First-principles data

1. anti-Ruddlesden-Popper Ca4Sb2O in I4/mmm, +1.6% biaxial strain in the (001) plane, other dimensions held: PBE+D3(BJ) hole mass (harmonic mean over directions) 0.313 m_e, energy relative to the unstrained cell 5.129 meV/atom, mean in-plane stress, positive in tension 1.958 GPa
2. FeMgSrF₆ in P3̄1c: PBE+U calculated gap between filled and empty bands at the mesh's k-points, which can be wider than the band gap (0 if under 0.1 eV) 3.66 eV
3. CdS (cadmium sulfide) in F4̄3m, with the lattice vectors of CdSe: PBE (remark: without LO-TO splitting) top optical phonon 166 cm⁻¹ [experimental value: unstrained CdS (wurtzite, P63mc): zone-centre TO phonon 228 cm⁻¹ (single crystal, A1)]
4. rutile titanium dioxide, uniaxial [110] strain of +1.5%: PBEsol (remark: without LO-TO splitting) top optical phonon 780 cm⁻¹ [experimental value: unstrained TiO2 (rutile, P42/mnm): highest zone-centre phonon 826 cm⁻¹ (B2g, highest Raman-active mode)]
5. SnGe₂STe₂ in Cm, uniaxial [010] strain of -1%: PBE longest distance from Sn to its first shell of neighbours 3.376 Å, mean transverse strain 0.346 %
6. antifluorite lithium selenide in Fm3̄m: PET-MAD-S 1.6 (machine-learned potential) volume 17.9 Å³ per atom [experimental value: volume 18.05 Å³/atom (diffraction)]
7. ordered YGaAl₀.₅In₀.₅N₃ in P1, +1.6% (001) biaxial strain: r²SCAN mean electron mass 0.35 electron masses
8. In4P3Cl3 in Cm: MACE-MPA-0 (machine-learned potential) (remark: without LO-TO splitting) top optical phonon 445 cm⁻¹
9. Ga2TeSe in R3m: LDA energy of formation -0.42 eV per atom
10. SnCdGe2N4 in Cm: PET-OMat-S (machine-learned potential) volume 14.2 Å³ per atom
11. Al₂CuNi in P4/mmm: PBE density 5.768 g/cm³, mean distance to the nearest neighbour 2.525 Å, lattice constant a 2.934 Å, lattice constant c 5.892 Å, mean distance from the Ni site to its 8 nearest neighbours 2.505 Å
12. TaGe in F4̄3m: PET-OMAD-S (machine-learned potential) volume 24.1 Å³ per atom